CuP2O6(100) surface in C2/c, monoclinic; r2SCAN+U+rVV10; surface energy σ: 0.9 J m-2
TiWB2 in Cmcm, orthorhombic, dilute solid solution of copper; r²SCAN; enthalpy of solution of Cu: 1.54 eV; enthalpy of solution of Cu at saturation: 1.54 eV; change in crystal volume on incorporating a single copper impurity: -2.1 Å³; excess of the dissolution enthalpy at saturation over its element-referenced value: 0.00 eV
Nb3Ru(111) surface in Fm-3m, cubic; r²SCAN; surface energy σ: 2.9 J m-2
Yb2CrO6 in C2/c, monoclinic; r²SCAN; ρ: 7.73 g/cm^3; decomposition energy ΔE_d (compound minus competing phases): 20 meV atom⁻¹; cohesion energy: 5.46 eV/atom
NaAcN2H2 in C2/m, monoclinic; an estimate of Ce³⁺'s light (PBEsol ΔSCF and a learned potential's force constants, scaled to measurement); est. Ce(III) 5d-to-4f transition energy in emission: 2.18 eV
NaTbMgZr2B5 in R-3m, rhombohedral; r2SCAN+rVV10; Wulff shape elongation: 1; Wulff shape flatness: 4.88; area fraction of the dominant facet family in the Wulff shape: 68 %; Wulff-averaged surface energy: 0.92 J m-2; formation energy E_f of 5 nm NPs: -0.568 eV/atom; sphericity of the equilibrium crystal shape: 0.63
VIn15P16 in I-43m, cubic; r2SCAN+rVV10; calculated bandgap: 1.2 eV
Li8MgNi in P4mm, tetragonal; r²SCAN (remark: the magnetic order is undecided); energy of the lowest non-ferromagnetic order relative to the ferromagnetic state: 2 meV per magnetic atom
Lu5TaN6 in C2/m; r²SCAN; formation energy from the elements: -1.9 eV/atom
K3Bi2(AsO4)3 in C2/c, monoclinic; r²SCAN; formation energy from the elements: -1.7 eV/atom
TaGaAs in P4/nmm, tetragonal; PBEsol; magnetization M: 0.0 μB per atom
Dy2O3 in C2/m; r²SCAN; formation energy from the elements: -3.9 eV/atom; vs experiment: Dy2O3 (Ia-3): formation enthalpy -446.8 kcal/mol, or -3.875 eV/atom (298 K)
CaNdNiTaO6 in Pc, monoclinic; r2SCAN+U; shear modulus: 78 GPa; Young's modulus: 202 GPa
HfPd2 in I4/mmm; r²SCAN; formation energy from the elements: -0.8 eV/atom
MgPdSe2 in P42/mmc, tetragonal; HSE06; calculated minimum vertical gap between the valence and conduction bands: 2.04 eV; calculated band gap with SOC: 1.18 eV
Nd2MgNi2 in P4/mbm, tetragonal; r²SCAN; ρ: 6.59 g/cm^3; decomposition energy ΔE_d (compound minus competing phases): 13 meV atom⁻¹; N(E_F): 0.69 per eV per atom
CaY2ThC5 in P2/m; r²SCAN; calculated bandgap: 0.0 eV
NiGe2O6 in Pnma, orthorhombic; r²SCAN; formation energy from the elements: -1.5 eV/atom
CeThO4 in R-3m, rhombohedral; HSE06; calculated minimum vertical gap between the valence and conduction bands: 3.65 eV
Co3NiCu8(0001) surface in P3m1, trigonal, slab: large; RPBE; DFT-RPBE adsorption energy E_ads of H: -0.08 eV; DFT-RPBE adsorption energy E_ads of S: -0.83 eV; DFT-RPBE ΔΔE_ads(H − S): 0.75 eV
CuMgBeAlS4 in Pc, monoclinic; a fit to the RPA's screening (on r2SCAN's bands); inverse screening length: 1.27 Å⁻¹
La2Cu2Ge2NH in P-4m2; r²SCAN; volume per atom: 18 A^3/atom
Cs4In3AlSi2P8 in I222; r2SCAN+rVV10; ρ: 3.94 g/cm^3; decomposition energy ΔE_d (compound minus competing phases): 39 meV atom⁻¹; cohesion energy: 3.45 eV/atom
Ag7Te4 in P4332, cubic; r2SCAN+rVV10; formation energy from the elements: 0.0 eV/atom